Simulation summary

Q: What does GW (G₀W₀@PBE) give for trigonal indium aluminum gallium phosphide In3AlGa2P6 (P31m)?
A: The calculated smallest direct gap is 1.745 eV.

Task: estimate the DFT-HSE06 result for Cd2SSe (P3m1) (+3% biaxial strain in the (11-20) plane).
Answer: calculated smallest direct gap 1.151 eV

Q: What does PW91 give for trigonal cadmium mercury zinc sulfide CdHg3Zn2S6 (P3m1)?
A: The calculated smallest direct gap is 0.169 eV.

Task: estimate the HSE06@PBE result for tetragonal AsGa6P5 (P-4m2).
Answer: calculated smallest direct gap 2.164 eV

Q: What does DFT-PBE give for tetragonal strontium titanium tin oxide Sr2TiSnO6 (P4/mmm) (at 9 GPa)?
A: The calculated smallest direct gap is 3.282 eV.

Q: What does DFT-r2SCAN give for trigonal calcium manganese antimonide CaMn2Sb2 (P-3m1) (-2.4% biaxial strain in the (0001) plane, other dimensions held)?
A: The calculated smallest direct gap is 1.023 eV.

Task: estimate the r²SCANh result for Sc2InGaO6 (P-3m1) (+1.5% uniaxial strain along [0001], other dimensions held).
Answer: calculated smallest direct gap 3.292 eV

In the lab, GaP0.5As0.5 (alloy, F-43m) shows a smallest direct gap of 2.04 eV (polycrystal, 1e+17 carriers per cm³, 300 K, electroreflectance).
Task: estimate the DFT-r2SCAN result for monoclinic AsGa2P (Cm) (-1% biaxial strain in the (100) plane).
Answer: calculated smallest direct gap 1.629 eV

Q: What does DFT-r2SCAN give for orthorhombic magnesium zinc oxide Mg3ZnO4 (Cmmm)?
A: The calculated smallest direct gap is 4.183 eV.

Q: What does BLYP give for GeSi2O6 (C222) (+1% uniaxial strain along [001])?
A: The calculated smallest direct gap is 4.608 eV.

Q: What does HSE06@PBE give for Ga2SeS (P-6m2) (-2.4% uniaxial strain along [1-100], other dimensions held)?
A: The calculated smallest direct gap is 2.029 eV.

In experiments on unstrained ZrO2 (monoclinic, P21/c), the smallest direct gap is 5.3 eV (electron energy loss spectroscopy).
Task: estimate the HSE06@PBE result for baddeleyite (zirconium dioxide) (+1.6% biaxial strain in the (100) plane).
Answer: calculated smallest direct gap 5.629 eV

Experiment gives unstrained SiO2 (P42/mnm) an optical gap of 8.75 eV (single crystal, 290 K, optical absorption threshold).
Q: What does HSE06@PBE give for SiO2 (Ima2) (-0.75% uniaxial strain along [100])?
A: The calculated smallest direct gap is 7.678 eV.

Task: estimate the DFT-PBEsol result for CsKPb2Cl6 (P4/mmm).
Answer: calculated smallest direct gap 1.839 eV

Q: What does AM05 give for trigonal rubidium hexafluorotitanate (P-3m1) (on the lattice of Rb2HfF6)?
A: The calculated smallest direct gap is 4.876 eV.

Task: estimate the DFT-PBEsol result for tetragonal lanthanum yttrium aluminum oxide LaYAl2O6 (I-42m) (-1.2% biaxial strain in the (001) plane).
Answer: calculated smallest direct gap 3.498 eV

Q: What does PBE0 give for 3R-CuO2Y (+1% uniaxial strain along [0001], other dimensions held)?
A: The calculated smallest direct gap is 4.994 eV.

Task: estimate the PW91 result for monoclinic C2GeSi3 (Cc) (+1.2% biaxial strain in the (001) plane).
Answer: calculated smallest direct gap 0.236 eV

Experimentally, HfO2 (phase not stated) has a smallest direct gap of 5.9 eV.
Task: estimate the GW (G₀W₀@PBE) result for HfO2 (P42/nmc).
Answer: calculated smallest direct gap 6.518 eV

Q: What does HSE06@PBE give for tetragonal lead tin oxide PbSnO2 (P4mm)?
A: The calculated smallest direct gap is 2.496 eV.

Task: estimate the DFT-PBE result for monoclinic magnesium cadmium zinc selenide MgCdZn2Se4 (Pm) (+0.8% biaxial strain in the (001) plane).
Answer: calculated smallest direct gap 1.084 eV

When Al0.5Ga1.5O3 (alloy, monoclinic beta, C2/m) is measured, the band gap is 5.15 eV (film, XPS energy loss onset).
Q: What does GLLB-SC give for Ga3AlO6 (Cm) (+0.8% uniaxial strain along [010])?
A: The calculated smallest direct gap is 4.759 eV.

In the lab, unstrained YbMg2Bi2 (P-3m1) shows a band gap of 0.2 eV (powder, thermal gap from Arrhenius fit of intrinsic resistivity).
Q: What does DFT-HSE06 give for trigonal YbMg2Bi2 intermetallic (P-3m1) (-1.2% biaxial strain in the (0001) plane) (remark: 4f levels left out)?
A: The calculated smallest direct gap is 1.062 eV.

Task: estimate the LAK result for hexagonal Mn2SSe (P-6m2).
Answer: calculated smallest direct gap 0.990 eV